DyMg5 in P21/m was studied in GGA-PBE (remark: 4f levels left out), where its calculated electronic band gap equals 0.00 eV.
Within HSE, Li₂SrP₄O₁₂ in P1 is found to have a calculated electronic band gap of 7.33 eV.
Ba₂LaBiO₆ in I4/m was studied in HSE, where its calculated electronic band gap equals 3.52 eV. In experiments on Ba2LaBiO6 (phase not stated), the optical gap is 1.77 eV (powder, square-root (indirect-type) extrapolation, diffuse reflectance).
Within r²SCAN, CsCu4S3 in P4/mmm is found to have a calculated electronic band gap of 0.00 eV.
Within HSE06+D3, PdCl₂ in C2/c is found to have a calculated electronic band gap of 2.37 eV.
Within HSE, NaMgBe₃F₉ in R3 is found to have a calculated electronic band gap of 9.49 eV.
KBaMg3As3 in P4/nmm was studied in HSE, where its calculated electronic band gap equals 1.42 eV.
BaBeSi2Te6 in P1 was studied in HSEsol, where its calculated electronic band gap equals 1.89 eV.
MgRu₄Sn₃ in Im3̄m was studied in r²SCAN, where its calculated electronic band gap equals 0.00 eV.
Within HSE, BeB₂O₄ in P3₁ is found to have a calculated electronic band gap of 9.61 eV.
MgBeSe₂ in I4̄2d was studied in HSE, where its calculated electronic band gap equals 3.65 eV.
Zn₂TaN₃ in R3̄m was studied in HSE, where its calculated electronic band gap equals 0.93 eV. In the lab, Zn2TaN3 (alloy, P63mc) shows a band gap of 2.4 eV (film, UV-Vis absorption).
Mg5CdP2N2 in P4/mmm was studied in HSE, where its calculated electronic band gap equals 1.58 eV.
Within HSE, Rb₄BeP₂ in R3̄m is found to have a calculated electronic band gap of 1.60 eV.
Within DD-r2SCANH with spin-orbit coupling, HfTiO₄ in I4₁/a is found to have a calculated electronic band gap of 5.45 eV. When HfTiO4 (orthorhombic, Pbcn) is measured, the optical gap is 3.42 eV (film, annealed, indirect allowed transition, XPS Hf:Ti 0.38:0.62, optical absorption).
Within HSE, Ca₂ZrBr₆ in P2₁/m is found to have a calculated electronic band gap of 0.40 eV.
Within HSE, MgGaSbTe in Pmm2 is found to have a calculated electronic band gap of 1.21 eV.
Rb₂USe₄ in I4/mmm was studied in HSE, where its calculated electronic band gap equals 0.91 eV.
Within r²SCAN, AlTaO₄ in C2/m is found to have a calculated electronic band gap of 4.64 eV.
RbCd₄As₃ in R3̄m was studied in GGA-PBE, where its calculated electronic band gap equals 0.00 eV.
Within HSE, Ag₂HgGeSe₄ in Pmn2₁ is found to have a calculated electronic band gap of 0.58 eV.
KMgP in P4/nmm (start: HSE06) was studied in GW (G0W0@HSE06), where its calculated electronic band gap equals 3.04 eV.
Within r2SCAN+rVV10, Ba₆Pb₂O in P4/mnc is found to have a calculated electronic band gap of 0.00 eV.
Within r2SCAN0, GaPSO₇ in R3 is found to have a calculated electronic band gap of 8.32 eV.
Within GW (G0W0@r2SCAN), BaTiF6 in R-3m is found to have a calculated electronic band gap of 8.68 eV.
MnTcBr₆ in P3̄1m was studied in r2SCANh, where its calculated electronic band gap equals 2.09 eV.
Within r2SCAN+D4, SbICl₂ in Pnma is found to have a calculated electronic band gap of 3.14 eV.
Within HSE, NbBr₂Cl₂ in P1̄ is found to have a calculated electronic band gap of 1.33 eV.
Within r²SCAN, Fe5Si2P in Cmcm is found to have a calculated electronic band gap of 0.00 eV.
KAg₂CuO₄ in P4/mmm was studied in r²SCAN, where its calculated electronic band gap equals 0.00 eV.
Within HSE, MgAl2SnAs4 in I-4 is found to have a calculated electronic band gap of 1.51 eV.
Within r²SCAN, Fe₆CoRh in I4/mmm is found to have a calculated electronic band gap of 0.00 eV.